Formula & Symmetry & System & Functional & Remark & Result & observed \\
\hline
Ta2AlC MAX phase & P63/mmc & - & r2SCAN & - & maximum phonon frequency 689 cm-1; centroid of the phonon DOS 306 cm-1; Debye temperature ΘD based on the mean phonon frequency ⟨ω⟩ 588 K; largest phonon band gap 263 cm-1; zero-point energy correction 57.0 meV atom⁻¹; specific heat capacity at constant volume cV (T = 298 K) 0.201 J g⁻¹ K⁻¹ & Debye temperature = 326 K (211 MAX phase, calorimetric) \\
HoNi4P2 & P42/mnm & - & r2SCAN & without LO-TO splitting & highest phonon wavenumber at q = 0 (without LO–TO splitting) 365 cm-1 & - \\
NaCa4(BO3)3 & Ama2, no. 40 & valence-band holes & r²SCAN with spin–orbit coupling & The holes are so heavy that they may hop rather than move in bands, which the calculation assumes & highest power factor normalised by the relaxation time at room temperature 5.9 ×10¹⁰ W/(m K² s); highest power factor normalised by the relaxation time at 600 K 4.6 ×10¹⁰ W/(m K² s); highest power factor normalised by the relaxation time at 900 K 3.7 ×10¹⁰ W/(m K² s) & - \\
DyGaO3 (dysprosium orthogallate) & Pnma, no. 62 & - & r2SCAN & - & largest ωLO among the polar modes 657 cm-1 & - \\
K3Cu(CN)4 & R3c & - & r2SCAN & signs depend on the cell's orientation & r33 Pockels coefficient 1.68 pm/V; r13 Pockels coefficient -1.51 pm/V; r22 Pockels coefficient 1.19 pm/V; r51 Pockels coefficient -0.23 pm/V & - \\
V2OF5 & P1 & - & r²SCAN+U & - & total magnetic moment per atom 0.38 μB per atom & - \\
Li10B14O25Cl2 & F23, no. 196 & valence-band holes & r²SCAN with spin–orbit coupling & The holes are so heavy that they may hop rather than move in bands, which the calculation assumes & thermoelectric power at room temperature and a carrier density of 1e+18 cm⁻³ 824 uV/K; thermoelectric power at room temperature and a carrier density of 1e+19 cm⁻³ 626 uV/K; thermoelectric power at room temperature and a carrier density of 1e+20 cm⁻³ 427 uV/K; thermoelectric power at room temperature and a carrier density of 1e+21 cm⁻³ 228 uV/K & - \\
Ta2CrB2 & P4/mbm & - & PBEsol with spin–orbit coupling & - & dimensionless electron–phonon coupling (EPC) strength λ 0.15; proportion of the total e-ph coupling strength λ carried by the three lowest-lying branches 13 %; superconducting transition temperature 0.00 K; anisotropic Tc 0.00 K; electronic specific heat coefficient γ including electron-phonon enhancement 3.5 mJ/(K² mol of formula units); N(EF) for both spins 0.26 per eV per atom & - \\
YMgTl & P-62m, no. 189 & valence-band holes & r²SCAN with spin–orbit coupling & The undoped crystal's own electrons and holes change the coefficient by 10 μV/K or more up to 10²⁰ per cm³ at 300 K, up to 10²⁰ at 600 K and up to 10²¹ at 900 K, and the second set's often at heavier doping and lower temperature too. Those values, of which some even have their sign reversed, hang on the overlap, and on giving electrons and holes the same relaxation time. r2SCAN can close a real gap. HSE06 gives these bands no gap & thermoelectric power at room temperature and a carrier density of 1e+18 cm⁻³ -27 uV/K; thermoelectric power at room temperature and a carrier density of 1e+19 cm⁻³ -27 uV/K; thermoelectric power at room temperature and a carrier density of 1e+20 cm⁻³ -21 uV/K; thermoelectric power at room temperature and a carrier density of 1e+21 cm⁻³ 25 uV/K & - \\
Ba3NbAs3O & Pnma & - & r²SCAN+rVV10 and r²SCAN & - & frequency ω of the strongest infrared-active mode 653 cm-1; highest infrared intensity among the vibrational modes 764 km/mol; total IR intensity 2702 km/mol; largest ωLO among the polar modes 673 cm-1 & - \\
wurtzite BeTe & P63mc & - & r2SCAN & - & dominant Raman mode frequency 453 cm-1; strongest Raman peak area as % of total spectral area 37; differential Raman cross section per unit volume of the strongest line 220 ×10⁻⁹ per cm per sr; Raman scattering efficiency dS/dΩ summed over all modes 580 ×10⁻⁹ per cm per sr; average ion-clamped dielectric constant 6.83 & BeTe (F-43m): electronic permittivity = 6.9 \\
CaMg2Ti2O7 & Cmc21, no. 36 & 600 K & r2SCAN & - & frequency at 50% cumulative lattice thermal conductivity for 100 nm grains 92 cm-1; frequency at 90% cumulative lattice thermal conductivity for 100 nm grains 323 cm-1 & - \\